Calculated properties

Task: estimate the r²SCAN+rVV10 result for NiHfSe4 [P-1, triclinic].
Answer: net magnetization 0.00 μB/atom

Q: What does HSE06 give for BaSr2Tc2O7 [I4/mmm, tetragonal]?
A: The net magnetization is 0.00 μB/atom.

Task: estimate the r²SCAN+rVV10 result for Bi2NbO5 [P2/c, monoclinic].
Answer: net magnetization 0.00 μB/atom

Task: estimate the r2SCAN result for ZnScGaZrN4 [R3m, rhombohedral].
Answer: net magnetization 0.00 μB/atom

Q: What does r2SCAN give for KGd4H3Br8 [P-6m2, hexagonal] (remark: the magnetic order is undecided)?
A: The net magnetization is 0.00 μB/atom.

Task: estimate the r2SCAN result for Mn7Sn [Amm2, orthorhombic].
Answer: net magnetization 0.53 μB/atom

Task: estimate the r²SCAN+U result for Mo3ReO12 [Pc].
Answer: net magnetization 0.00 μB/atom

Task: estimate the r²SCAN+rVV10 result for SnGeO [Cmcm].
Answer: net magnetization 0.00 μB/atom

Task: estimate the r2SCAN result for TaNiP [P-62m, hexagonal].
Answer: net magnetization 0.00 μB/atom

Q: What does r²SCAN+U give for alpha-CoSO4?
A: The net magnetization is 0.00 μB/atom.

Q: What does r2SCAN give for Fe3SnSi [P4/nmm, tetragonal] (remark: the magnetic order is undecided)?
A: The net magnetization is 1.23 μB/atom.

Task: estimate the r2SCAN result for CaZr5C3 [P2/c] (remark: the magnetic order is undecided).
Answer: net magnetization 0.04 μB/atom

Task: estimate the r2SCAN result for VCr3Ni3 [Pm, monoclinic] (remark: the magnetic order is undecided).
Answer: net magnetization 0.10 μB/atom

Task: estimate the r2SCAN result for NbWMn6 [Cmme].
Answer: net magnetization 0.00 μB/atom

Q: What does r2SCAN give for Hf2Mn4CuGa2C3 [Cmcm] (remark: the magnetic order is undecided)?
A: The net magnetization is 0.00 μB/atom.

Q: What does r²SCAN+U give for Cu3MnGa2Rh2O9 [P-6m2] (remark: the magnetic order is undecided)?
A: The net magnetization is 0.00 μB/atom.

Task: estimate the r²SCAN+rVV10 result for BeGe2P2 [P-4, tetragonal].
Answer: net magnetization 0.00 μB/atom

Task: estimate the r2SCAN result for SrCa2BiN3 [P4mm].
Answer: net magnetization 0.00 μB/atom

Q: What does r²SCAN+U give for BiWO4 [P21/c]?
A: The net magnetization is 0.17 μB/atom.

Task: estimate the r2SCAN result for Ca2ZnO3 [Cmc21].
Answer: net magnetization 0.00 μB/atom

Measurements on Fe0.75Co0.25 (alloy, Im-3m) find a saturation moment per atom of 2.45 μB (magnetization).
Task: estimate the r2SCAN result for D03 Fe3Co [Fm-3m, cubic].
Answer: net magnetization 2.43 μB/atom

Q: What does r2SCAN give for InNbO3 [R-3, rhombohedral]?
A: The net magnetization is 0.00 μB/atom.

Q: What does r2SCAN give for Ti2W2C3 [R-3m, rhombohedral]?
A: The net magnetization is 0.00 μB/atom.

Q: What does r2SCAN give for VCuSi2 [P21/m]?
A: The net magnetization is 0.00 μB/atom.